DFT results

1. Sr2MgAu4Si3 (P-4m2), Ge substituting for Si (4-fold site), 1 in 12: r2SCAN cell length a 4.405 angstrom, cell length c 10.65 angstrom, average distance from the impurity site to the 4 nearest atoms 2.739 angstrom, relative change in volume per atom 0.424 %
2. CoMoRu5 (P3m1, No. 156), substitutional Cu impurity at the Ru site (CuRu) (site 4 of 10), 3.33% Cu: PBEsol cell length a 2.683 angstrom, cell length c 29.60 angstrom, average distance from the impurity site to the 12 nearest atoms 2.659 angstrom, relative change in volume per atom -0.295 %
3. ramsdellite TiO2 (Pnma), Re substituting for Ti, 1 in 8: HSE06 cell length a 9.505 angstrom, length of lattice vector b 2.970 angstrom, cell length c 4.877 angstrom, average distance from the impurity site to the 6 nearest atoms 2.007 angstrom, relative change in volume per atom 1.044 %
4. Al5InSc6 (C2/m, No. 12): r2SCAN cell length a 8.342 angstrom, length of lattice vector b 14.43 angstrom, cell length c 4.814 angstrom
5. Ag2F7K3 (Ccce, No. 68): PBEsol cell length a 6.113 angstrom, length of lattice vector b 21.56 angstrom, cell length c 6.113 angstrom; vs expt.: a = 6.34, b = 20.812, c = 6.213 Å (293 K, diffraction, on the paper's own axes)
6. RuSc2Zn2 (I4/mmm, No. 139), substitutional Cu impurity at the Zn site (CuZn), 1 in 10: r2SCAN cell length a 3.255 angstrom, cell length c 15.77 angstrom, average distance from the impurity site to the 4 nearest atoms 2.582 angstrom, relative change in volume per atom -1.308 %
7. TiAl3-type InPd3 (I4/mmm, No. 139), substitutional Re impurity at the Pd site (RePd) (site 2 of 2), 1 in 24: r2SCAN cell length a 4.080 angstrom, cell length c 7.685 angstrom, average distance from the impurity site to the 12 nearest atoms 2.801 angstrom, relative change in volume per atom 0.101 %
8. ZrTi3N4 (Cmmm), O substituting for N (next to 5 Ti and 1 Zr), 6.25% O: r2SCAN cell length a 6.139 angstrom, length of lattice vector b 8.670 angstrom, cell length c 3.076 angstrom, average distance from the impurity site to the 6 nearest atoms 2.264 angstrom, relative change in volume per atom 0.267 %
9. BrCuO2Sr2 (R-3m, No. 166): HSE06 cell length a 4.028 angstrom, cell length c 28.67 angstrom, mass density 4.336 g/cm^3, ⟨d_NN⟩ 2.255 angstrom, shortest interatomic distance d_min 1.804 angstrom; vs expt.: a = 4.024, c = 28.511 Å (diffraction)
10. AuMg7 (Fm-3m, No. 225), substitutional Ca impurity at the Mg site (CaMg) (next to 12 Mg), 1 in 56: r2SCAN cell length a 8.755 angstrom, average distance from the impurity site to the 12 nearest atoms 3.175 angstrom, relative change in volume per atom 1.354 %
11. KYGeS4 (P21), Se substituting for S (site 3 of 4), 1 in 16: HSE06 cell length a 6.535 angstrom, length of lattice vector b 6.721 angstrom, cell length c 8.744 angstrom, average distance from the impurity site to its closest neighbour 2.339 angstrom, relative change in volume per atom 1.081 %
12. AlCoCu6 (R-3m, No. 166): PBEsol cell length a 4.023 angstrom, cell length c 19.79 angstrom, mass density 8.391 g/cm^3, ⟨d_NN⟩ 2.443 angstrom, shortest interatomic distance d_min 2.436 angstrom
13. HfPdAgIn (F-43m): r2SCAN cell length a 6.625 angstrom, mass density 11.59 g/cm^3, ⟨d_NN⟩ 2.869 angstrom, shortest interatomic distance d_min 2.869 angstrom
14. CoFeNiPt (Pmmm, No. 47): PBEsol cell length a 3.584 angstrom, length of lattice vector b 3.608 angstrom, cell length c 3.685 angstrom
15. Ag3CsSe2 (C2/m, No. 12), substitutional Zn impurity at the Ag site (ZnAg) (next to 6 Ag and 3 Se), 1 in 18: r2SCAN cell length a 16.67 angstrom, length of lattice vector b 4.407 angstrom, cell length c 9.331 angstrom, average distance from the impurity site to the 9 nearest atoms 2.973 angstrom, relative change in volume per atom 0.265 %
16. AgIn2SbTe2 (Cm), Zn substituting for In, 1 in 12: r2SCAN cell length a 7.933 angstrom, length of lattice vector b 13.77 angstrom, cell length c 7.542 angstrom, average distance from the impurity site to the 4 nearest atoms 2.690 angstrom, relative change in volume per atom -1.706 %